First-principles data

## Ge1 Mg1 O2 [C2/m, No. 12]
rev-vdW-DF2 results
computed energy gap: 2.22 eV

## Nb1 Ta1 W2 [P2/m, No. 10]
revPBE+SOC results
computed energy gap: 0.00 eV

## K2NiF4-type Sr2ZrO4
DFT-PBE results
computed energy gap: 3.24 eV

## O4 Ta1 V1 [Pnc2, No. 30]
PBEsol+U results
computed energy gap: 1.25 eV

## elpasolite-type Cs2AgInF6
PBE+D3 results
computed energy gap: 2.17 eV

## Hg1 P2 Ru1 [R3m, No. 160], 3 GPa
rev-vdW-DF2 results
computed energy gap: 0.00 eV

## MgSn5O6 [Pm], at 5 GPa
HSE06@PBE results
computed energy gap: 1.03 eV

## BiSbSeTe2, sheet
HSE03 results
computed energy gap: 0.99 eV

## F1 Sc1 Se3 Zn2 [P-6m2, No. 187]
DFT-PBEsol results
computed energy gap: 0.93 eV

## Hf1 N6 Ta1 V4 [P3m1, No. 156], biaxially strained by -2.4% in the (10-10) plane, cell otherwise fixed
DFT-r2SCAN results
computed energy gap: 0.00 eV

## Al1 As1 Ga5 P5 [Cm, No. 8], (001) plane strained biaxially by +0.5%
HSE06@PBE results
computed energy gap: 1.17 eV

## anatase titania [I41/amd, No. 141]
PBE0 results
computed energy gap: 4.31 eV
observed: band gap = 3.29 eV (anatase)

## cubic PbTiO3 [Pm-3m]
DFT-PBEsol results
computed energy gap: 1.62 eV

## Ga1 Mg1 O4 Sc1 [R3m, No. 160], uniaxial strain ∥ [0001]: +4.5%
TPSS results
computed energy gap: 3.00 eV

## HZO (HfZrO4) [I-42m, No. 121]
rev-vdW-DF2 results
computed energy gap: 4.20 eV

## Al1 Ga2 N3 [P-3m1, No. 164]
PBE0 results
computed energy gap: 3.49 eV
observed: Al1 Ga2 N3 (alloy, P63mc): band gap = 4.09 eV (film, photoluminescence peak)